Computed values

We ran HSE06 on cubic Fe in Fm-3m, cubic (spins parallel) and found that its total magnetic moment per atom is 2.78 μ_B/atom. As measured, Fe (bcc, Im-3m) has a saturation moment per atom of 2.2 μB (0 K).

We ran WC on PuAl3 in Pm-3m and found that its total magnetic moment per atom is 0.00 μ_B/atom.

We ran HSE06 on cubic AlFe3 in Fm-3m, cubic (remark: doubtful: the cells may be in different spin or electronic states, so their differences needn't come from the stated change) and found that its total magnetic moment per atom is 2.12 μ_B/atom. As measured, AlFe3 (Fm-3m) has a saturation moment per atom of 1.3 μB.

We ran rMGGAC on tetragonal Al5Co4Pt in P4/m, tetragonal and found that its total magnetic moment per atom is 0.20 μ_B/atom.

When hexagonal CMn2Sb in P6_3/mmc, hexagonal is calculated with rev-vdW-DF2, the total magnetic moment per atom is 1.04 μ_B/atom.

We ran optPBE-vdW on monoclinic CrF4Pb in C2/m, monoclinic and found that its total magnetic moment per atom is 0.67 μ_B/atom.

We ran r2SCAN on monoclinic Ca2O6RuSb in C2/m, monoclinic (on the lattice of Ca2RuBiO6) and found that its total magnetic moment per atom is 0.10 μ_B/atom.

We ran HSE06 on tetragonal FeIr8 in I4/mmm, tetragonal (+3% biaxial strain in the (001) plane) and found that its total magnetic moment per atom is 0.13 μ_B/atom.

We ran HISS on tetragonal Co2PtSc in P4/mmm, tetragonal (spins up-down-up-down) and found that its total magnetic moment per atom is 0.00 μ_B/atom.

We ran r²SCAN+SOC on tetragonal BiCeORu in P4/nmm, tetragonal and found that its total magnetic moment per atom is 0.24 μ_B/atom.

We ran r²SCAN+SOC on tetragonal Co2GaMn in P4/mmm, tetragonal (started as P4/mmm (form 1)) and found that its total magnetic moment per atom is 1.28 μ_B/atom. When Co2GaMn (Fm-3m) is measured, the net moment is 1.02 μB/atom (at 5 K, by SQUID magnetometry, on a single crystal).

When tetragonal FeY4Zn3 in P4/mmm, tetragonal is calculated with PBEsol+SOC, the total magnetic moment per atom is 0.12 μ_B/atom.

We ran r2SCAN on tetragonal Ba2CuO6W in I4/mmm, tetragonal and found that its total magnetic moment per atom is 0.10 μ_B/atom.

We ran PBEsol+SOC on tetragonal PbPu3 in P4mm, tetragonal and found that its total magnetic moment per atom is 0.00 μ_B/atom.

We ran OFR2 on tetragonal CoRu3Ta4 in I4/mmm, tetragonal and found that its total magnetic moment per atom is 0.18 μ_B/atom.

When MnFeSe2 in P-4m2 (+3% uniaxial strain along [001]) is calculated with LDA, the total magnetic moment per atom is 0.81 μ_B/atom.

We ran PBEsol on orthorhombic CuMoO4 in Cmcm, orthorhombic and found that its total magnetic moment per atom is 0.17 μ_B/atom.

We ran PBEsol on monoclinic HfO8TaV2 in C2/m, monoclinic and found that its total magnetic moment per atom is 0.25 μ_B/atom.

When SrNi2O3 in Cmmm is calculated with HSE06 (remark: doubtful), the total magnetic moment per atom is 0.00 μ_B/atom.

When orthorhombic Eu2SeSnTe2 in Immm, orthorhombic is calculated with HSE06, the total magnetic moment per atom is 2.33 μ_B/atom.

When Nb6CoPt in Pm-3 is calculated with SCAN, the total magnetic moment per atom is 0.11 μ_B/atom.

When hexagonal GeRu in P6/mmm, hexagonal (on the lattice of FeGe) is calculated with BEEF-vdW, the total magnetic moment per atom is 0.18 μ_B/atom.

When rhombohedral Al3Co3Pt2 in R-3m, rhombohedral (on the lattice of Co3Pt2Ni3) is calculated with PBEsol, the total magnetic moment per atom is 0.46 μ_B/atom.

We ran PBEsol on tetragonal Fe4GaSc5 in P4/mmm, tetragonal and found that its total magnetic moment per atom is 0.22 μ_B/atom.

We ran PBEsol on SmCoSi in P4/nmm (at 6 GPa) and found that its total magnetic moment per atom is 1.98 μ_B/atom.

When tetragonal Ge2Ni2Np in P4/mmm, tetragonal (+1.5% uniaxial strain along [001]) is calculated with LDA, the total magnetic moment per atom is 0.01 μ_B/atom.

When monoclinic C2FeY2 in C2/m, monoclinic is calculated with r2SCAN, the total magnetic moment per atom is 0.23 μ_B/atom.

We ran optB88-vdW on L12 Fe3Pt (+4.5% uniaxial strain along [110]) and found that its total magnetic moment per atom is 2.14 μ_B/atom. Measurements on unstrained Fe3Pt (Cu3Au type, Pm-3m) find a saturation moment per atom of 2.24 μB (0 K, ordered state).

We ran optB88-vdW on trigonal C4SiV2Zr in P3m1, trigonal (on the lattice of ZrMo2SiC4) and found that its total magnetic moment per atom is 0.15 μ_B/atom.

When trigonal CrO8RbSe2 in P-3, trigonal (spins up-up-down) is calculated with HSE06, the total magnetic moment per atom is 0.08 μ_B/atom.

When orthorhombic Cu3Fe4Pt2 in Imm2, orthorhombic (on the lattice of Fe4Pd3Pt2) is calculated with PBEsol, the total magnetic moment per atom is 1.34 μ_B/atom.

We ran r2SCAN on tetragonal AsSU in P4/nmm, tetragonal and found that its total magnetic moment per atom is 0.90 μ_B/atom. When it is measured, the saturation moment per atom is 0.39 μB (4.2 K, spontaneous moment from easy-axis magnetisation).